## HfW₂MoS₈ [P6̄m2]
PBE+D3(BJ) results
density: 6.818 g cm⁻³
mean nearest-neighbour (NN) spacing: 2.438 Å
unit-cell parameter a: 3.235 Å
length of lattice vector c: 24.15 Å
mean distance between the hafnium site and the 6 closest atoms: 2.486 Å

## ordered Sc₀.₅Ga₀.₅N [P4/mmm]
PBE results
density: 5.472 g cm⁻³
mean nearest-neighbour (NN) spacing: 2.207 Å
unit-cell parameter a: 3.121 Å
length of lattice vector c: 4.446 Å
mean distance between the gallium site and the 6 closest atoms: 2.212 Å

## ZrMg₃ [Pm3̄m]
PBE results
density: 3.079 g cm⁻³
mean nearest-neighbour (NN) spacing: 3.151 Å
unit-cell parameter a: 4.457 Å
mean distance between the magnesium site and the 12 closest atoms: 3.151 Å

## In₂B₄N₅P [P3m1]
rev-vdW-DF2 results
density: 4.575 g cm⁻³
mean nearest-neighbour (NN) spacing: 1.861 Å
unit-cell parameter a: 2.737 Å
length of lattice vector c: 20.92 Å
mean distance between the indium site and the 3 closest atoms: 2.303 Å

## Cs₆OI₄ [R3̄c]
PBE results
density: 3.757 g cm⁻³
mean nearest-neighbour (NN) spacing: 3.306 Å
unit-cell parameter a: 14.71 Å
length of lattice vector c: 18.70 Å
mean first-shell distance at the I site: 4.024 Å

## Zn₆SnO₈ [Fm3̄m]
LDA results
density: 6.908 g cm⁻³
mean nearest-neighbour (NN) spacing: 2.085 Å
unit-cell parameter a: 8.501 Å
mean distance between the tin site and the 6 closest atoms: 2.038 Å

## ZrTaSi2 [Pmmm]
PBE results
density: 8.035 g cm⁻³
mean nearest-neighbour (NN) spacing: 2.668 Å
unit-cell parameter a: 3.743 Å
length of lattice vector b: 3.802 Å
length of lattice vector c: 4.768 Å
mean distance between the tantalum site and the 12 closest atoms: 2.916 Å

## A15 Mo₃Pt [Pm3̄n]
PBE results
density: 12.75 g cm⁻³
mean nearest-neighbour (NN) spacing: 2.579 Å
unit-cell parameter a: 5.010 Å
mean distance between the molybdenum site and the 14 closest atoms: 2.911 Å
measured: a = 4.989 Å (A15)

## Sr2ZrTiO6 [Pmna]
PBE results
density: 5.154 g cm⁻³
mean nearest-neighbour (NN) spacing: 2.119 Å
unit-cell parameter a: 5.730 Å
length of lattice vector b: 8.032 Å
length of lattice vector c: 5.744 Å
mean distance between the titanium site and the 6 closest atoms: 2.011 Å

## BaPbSn2O6 [I-42m]
PBE results
density: 7.835 g cm⁻³
mean nearest-neighbour (NN) spacing: 2.223 Å
unit-cell parameter a: 5.846 Å
length of lattice vector c: 8.410 Å
mean distance between the barium site and the 8 closest atoms: 2.855 Å

## NbSi₂CGe₂ [Imm2]
PBEsol results
density: 4.843 g cm⁻³
mean nearest-neighbour (NN) spacing: 2.165 Å
unit-cell parameter a: 3.077 Å
length of lattice vector b: 3.855 Å
length of lattice vector c: 17.71 Å
mean distance between the niobium site and the 2 closest atoms: 2.101 Å

## NaLaPt₁₀ [P6/mmm]
PBEsol results
density: 16.32 g cm⁻³
mean nearest-neighbour (NN) spacing: 2.734 Å
unit-cell parameter a: 5.333 Å
length of lattice vector c: 8.727 Å
mean first-shell distance at the Pt site: 2.669 Å

## SnZnO₂ [C2/m]
rev-vdW-DF2 results
density: 5.811 g cm⁻³
mean nearest-neighbour (NN) spacing: 2.107 Å
unit-cell parameter a: 6.065 Å
length of lattice vector b: 3.508 Å
length of lattice vector c: 11.79 Å
conventional unit cell angle β: 100.1 degrees

## Sn₂GeSi₃Sb₈ [Pm]
PBEsol results
density: 5.349 g cm⁻³
mean nearest-neighbour (NN) spacing: 2.650 Å
unit-cell parameter a: 10.28 Å
length of lattice vector b: 3.990 Å
length of lattice vector c: 10.80 Å
conventional unit cell angle β: 106.5 degrees

## SrGeCl₄ [P4/nmm]
rev-vdW-DF2 results
density: 3.327 g cm⁻³
mean nearest-neighbour (NN) spacing: 2.674 Å
unit-cell parameter a: 5.154 Å
length of lattice vector c: 11.35 Å
mean distance between the strontium site and the 13 closest atoms: 3.409 Å

## TaTiO₄ [Cmmm]
r²SCAN results
density: 7.199 g cm⁻³
mean nearest-neighbour (NN) spacing: 2.005 Å
unit-cell parameter a: 6.609 Å
length of lattice vector b: 6.752 Å
length of lattice vector c: 3.028 Å
mean distance between the titanium site and the 6 closest atoms: 2.014 Å

## ZnTe [F4̄3m]
PBEsol results
density: 5.729 g cm⁻³
mean nearest-neighbour (NN) spacing: 2.629 Å
unit-cell parameter a: 6.071 Å
mean distance between the tellurium site and the 4 closest atoms: 2.629 Å
measured: density 5.72 g/cm³, a = 6.1 Å (cubic)

## HfSn [Pm3̄m]
PBEsol results
density: 11.53 g cm⁻³
mean nearest-neighbour (NN) spacing: 3.029 Å
unit-cell parameter a: 3.498 Å
shortest interatomic distance involving Sn: 3.029 Å

## chalcopyrite ZnSnP2 [I-42d]
r²SCAN results
density: 4.525 g cm⁻³
mean nearest-neighbour (NN) spacing: 2.415 Å
unit-cell parameter a: 5.648 Å
length of lattice vector c: 11.32 Å
mean distance between the tin site and the 4 closest atoms: 2.519 Å
measured: density 4.53 g/cm³ (chalcopyrite, from lattice constants), a = 5.65, c = 11.3 Å (chalcopyrite, 298 K)

## Cu [Cmcm]
r²SCAN results
density: 8.757 g cm⁻³
mean nearest-neighbour (NN) spacing: 2.441 Å
unit-cell parameter a: 2.441 Å
length of lattice vector b: 7.952 Å
length of lattice vector c: 2.483 Å
shortest interatomic distance involving Cu: 2.441 Å
measured: Cu (cubic, Fm-3m): density 8.93 g/cm³ (298 K)

## SrCa [R-3m]
PBEsol results
density: 2.304 g cm⁻³
mean nearest-neighbour (NN) spacing: 4.019 Å
unit-cell parameter a: 4.026 Å
length of lattice vector c: 19.67 Å
shortest interatomic distance involving Ca: 4.019 Å

## KLaScTaO₆ [P4mm]
PBEsol results
density: 6.331 g cm⁻³
mean nearest-neighbour (NN) spacing: 2.127 Å
unit-cell parameter a: 4.000 Å
length of lattice vector c: 8.196 Å
mean distance between the scandium site and the 6 closest atoms: 2.078 Å

## WS₃ [Pm3̄m]
PBE results
density: 4.527 g cm⁻³
mean nearest-neighbour (NN) spacing: 2.342 Å
unit-cell parameter a: 4.683 Å
mean distance between the sulfur site and the 2 closest atoms: 2.342 Å

## MnCo₃Pt₂Pd₂ [Pmmm]
PBEsol results
density: 13.39 g cm⁻³
mean nearest-neighbour (NN) spacing: 2.562 Å
unit-cell parameter a: 3.698 Å
length of lattice vector b: 3.760 Å
length of lattice vector c: 7.445 Å
mean distance between the cobalt site and the 12 closest atoms: 2.617 Å

## MnP-type VAs
PBEsol results
density: 7.086 g cm⁻³
mean nearest-neighbour (NN) spacing: 2.410 Å
unit-cell parameter a: 5.791 Å
length of lattice vector b: 3.278 Å
length of lattice vector c: 6.216 Å
mean distance between the vanadium site and the 6 closest atoms: 2.514 Å
measured: density 6.28 g/cm³, a = 5.85, b = 3.366, c = 6.289 Å (powder X-ray diffraction, on the paper's own axes)

## Pb₃SnNb₂O₉ [P4/mmm]
PBEsol results
density: 8.895 g cm⁻³
mean nearest-neighbour (NN) spacing: 2.185 Å
unit-cell parameter a: 4.045 Å
length of lattice vector c: 12.21 Å
mean distance between the niobium site and the 6 closest atoms: 2.023 Å

## Al2GeGa5 [P3m1]
r²SCAN results
density: 4.510 g cm⁻³
mean nearest-neighbour (NN) spacing: 2.534 Å
unit-cell parameter a: 4.165 Å
length of lattice vector c: 11.65 Å
mean first-shell distance at the Al site: 2.627 Å

## C49 TiSi₂
r²SCAN results
density: 4.066 g cm⁻³
mean nearest-neighbour (NN) spacing: 2.489 Å
unit-cell parameter a: 3.528 Å
length of lattice vector b: 13.51 Å
length of lattice vector c: 3.565 Å
mean distance between the titanium site and the 10 closest atoms: 2.658 Å
measured: density 3.85 g/cm³ (C49, X-ray); TiSi2 (Cmcm): a = 3.55, b = 13.49, c = 3.55 Å (film, X-ray diffraction, on the paper's own axes)

## La₂Sc₂N₃F₃ [Pm]
r²SCAN results
density: 5.097 g cm⁻³
mean nearest-neighbour (NN) spacing: 2.211 Å
unit-cell parameter a: 5.900 Å
length of lattice vector b: 3.647 Å
length of lattice vector c: 7.083 Å
conventional unit cell angle β: 93.77 degrees

## Mg₃CTe [Pm3̄m], (001) plane strained biaxially by -1.6%
PBEsol results
density: 4.065 g cm⁻³
mean nearest-neighbour (NN) spacing: 2.388 Å
shortest Te nearest-neighbour distance: 3.103 Å
maximum first-shell Te–neighbour separation r_max: 3.146 Å
strain along the (001) plane normal: 1.081 %

## halite (NaCl)
PBE results
density: 2.113 g cm⁻³
mean nearest-neighbour (NN) spacing: 2.842 Å
unit-cell parameter a: 5.685 Å
mean distance between the sodium site and the 6 closest atoms: 2.842 Å
measured: density 2.16 g/cm³ (300 K), a = 5.64 Å (cubic)

## CoCu2 [I4/mmm]
PBEsol results
density: 9.362 g cm⁻³
mean nearest-neighbour (NN) spacing: 2.449 Å
unit-cell parameter a: 2.449 Å
length of lattice vector c: 11.01 Å
mean distance between the cobalt site and the 12 closest atoms: 2.492 Å